Ga4NP2As in Cm, +3% uniaxial strain along [001] | GFN1-xTB (tight binding) | volume: 20.6 Å³/atom
CuCo2CrO4 in C2/m, (001) in-plane biaxial strain of +0.8% | DFT-PBEsol | volume: 10.0 Å³/atom
Ta2V2Si4As3P in I4mm | DFT-PBEsol | volume: 14.7 Å³/atom
MgZnO2 in Cm, (001) in-plane biaxial strain of +0.8% | DFT-PBEsol | volume: 11.9 Å³/atom
Ta2Mn in I4/mmm | DFT-HSE06 | volume: 15.5 Å³/atom
Nb4Ru5Al in P4/mmm | PET-OMat-S (machine-learned potential) | volume: 15.6 Å³/atom
C42H24N16O2 in P-1 | HSE06+D3(BJ) (remark: doubtful: the cell isn't fully relaxed) | volume: 10.7 Å³/atom; vs measured: volume = 10.69 Å³/atom (200 K, diffraction)
dimagnesium carbide in Fm-3m, (001) in-plane biaxial strain of -1.5% | DFT-PBEsol | volume: 12.9 Å³/atom
Pd7Ge in Fm-3m | AM05 | volume: 14.4 Å³/atom
Sn5C3Ge2 in P3m1 | PET-MAD-S 1.6 (machine-learned potential) | volume: 20.5 Å³/atom
Cs3ScBr6 in Fm-3m | DFT-r2SCAN | volume: 43.5 Å³/atom
MgYAu2 in P6_3/mmc | DFT-HSE06 | volume: 21.2 Å³/atom
Ge4S3Se in Pmm2 | r2SCAN+rVV10 | volume: 20.7 Å³/atom
Rb2CaMgSb2 in P-4m2, +1% uniaxial strain parallel to [001] | DFT-PBEsol | volume: 36.5 Å³/atom
ZrTa4Mo in Amm2, +1.5% biaxial strain in the (010) plane | EAM (force field) | volume: 18.4 Å³/atom
Mo7Pt in P4/mmm | EAM (force field) | volume: 15.7 Å³/atom
Fe2Co3 in P3m1 | EAM (force field) | volume: 11.3 Å³/atom
ZrSnO4 in Pmmm | DFT-r2SCAN | volume: 12.5 Å³/atom
C6H8N2O2 in P2_1/c | PET-OMat-S+D3(BJ) (machine-learned potential) (remark: doubtful: it relaxed to a cell whose proportions differ from the given one's by over 8%) | volume: 8.7 Å³/atom; vs measured: volume = 9.13 Å³/atom (100 K, diffraction)
Ta2S5 in C2/c | MACE-MPA-0 (machine-learned potential) | volume: 21.9 Å³/atom
strontium hafnate in Cmcm, +2% uniaxial strain parallel to [100] | DFT-r2SCAN | volume: 21.2 Å³/atom
SrEu4Mg in P4/mmm | DFT-HSE06 | volume: 47.1 Å³/atom
ZnTaVO6 in Cm | MACE-MPA-0 (machine-learned potential) | volume: 12.2 Å³/atom
MgYCu2 in P6_3/mmc, external pressure of 20 GPa | SevenNet-0 (machine-learned potential) | volume: 15.8 Å³/atom
Sn3Bi2Se3Te3 in C2/m, (010) in-plane biaxial strain of +2% | DFT-PBEsol | volume: 31.2 Å³/atom
CaSn2S3 in P-3m1 | DFT (LDA) | volume: 23.0 Å³/atom
InGa3Al3Sb7 in R3m | PET-OMat-S+D3(BJ) (machine-learned potential) | volume: 29.8 Å³/atom
Sr2Pd4As3 in I-4m2, external pressure of 2 GPa | mBEEF | volume: 20.2 Å³/atom
Mg3CdHf4Pd6 in Pm | DFT-PBEsol | volume: 18.3 Å³/atom
TiVGe4 in F222, (001) in-plane biaxial strain of +2.4% | SevenNet-l3i5 (machine-learned potential) | volume: 16.0 Å³/atom
rutile tungsten dioxide, external pressure of 1.5 GPa | DFT-r2SCAN | volume: 11.0 Å³/atom; vs measured: WO2 (P21/c) at ambient pressure: volume = 11.09 Å³/atom (diffraction)
Ag2Al in Cmcm | PET-OMAD-S (machine-learned potential) | volume: 16.0 Å³/atom